## YBi2O4I [P4/mmm]
DFT-r2SCAN results
mean atomic volume: 18.5 Å³ per atom
expt.: volume 18.14 Å³/atom (diffraction)

## LaAgO2 [R-3m]
DFT-r2SCAN results
mean atomic volume: 19.4 Å³ per atom

## Ti2Nb3Ge3 [P3]
DFT-r2SCAN results
mean atomic volume: 16.7 Å³ per atom

## Ac2(AsO3)(AsO4) [Pm]
DFT-r2SCAN results
mean atomic volume: 14.8 Å³ per atom

## Na3NO4 [R3c]
DFT-r2SCAN results
mean atomic volume: 11.3 Å³ per atom

## Th2N2IBr [P4mm]
r2SCAN+rVV10 results
mean atomic volume: 23.9 Å³ per atom

## CsTi3S6 [P-31m]
DFT-PBE results
mean atomic volume: 26.7 Å³ per atom

## CuMg2O2F [R-3m]
DFT-r2SCAN results
mean atomic volume: 11.6 Å³ per atom

## LaAu3O6 [R-3m]
r2SCAN+rVV10 results
mean atomic volume: 15.9 Å³ per atom

## AgRhO2 [P63/mmc]
r2SCAN+rVV10 results
mean atomic volume: 12.6 Å³ per atom

## CuAlHfSe4 [I-4]
DFT-r2SCAN results
mean atomic volume: 25.2 Å³ per atom

## AcSb [Fm-3m]
DFT-PBE results
mean atomic volume: 39.1 Å³ per atom

## CsNiAs [Pnma]
DFT-r2SCAN results
mean atomic volume: 30.7 Å³ per atom

## BaAsSe3 [P21/c]
r2SCAN+rVV10 results
mean atomic volume: 28.8 Å³ per atom

## RuRhP [Pnma]
DFT-r2SCAN results
mean atomic volume: 13.3 Å³ per atom

## Zr3Bi2H4 [I4/mmm]
r2SCAN+rVV10 results
mean atomic volume: 14.4 Å³ per atom

## KBa3SbO6 [R-3c]
DFT-r2SCAN results
mean atomic volume: 17.4 Å³ per atom

## Nb2Mo2O11 [Imm2]
r2SCAN+rVV10 results
mean atomic volume: 13.1 Å³ per atom

## Ti3Ta2Ag2C3 [R3m]
DFT-r2SCAN results
mean atomic volume: 13.7 Å³ per atom

## NiRh2Sb3Te3 [P21/c]
DFT-r2SCAN results
mean atomic volume: 22.9 Å³ per atom

## Tl2Cu2ThSe4 [C2/m]
r2SCAN+rVV10 results
mean atomic volume: 25.3 Å³ per atom

## BiCdSe2Br [Pnma]
HSE06+D3 results
mean atomic volume: 26.0 Å³ per atom
expt.: volume 27.14 Å³/atom (293 K, diffraction)

## boron monoselenide [R-3m]
r2SCAN+rVV10 results
mean atomic volume: 16.2 Å³ per atom

## Nb4VSn2Si [I4/mcm]
DFT-PBEsol results
mean atomic volume: 17.1 Å³ per atom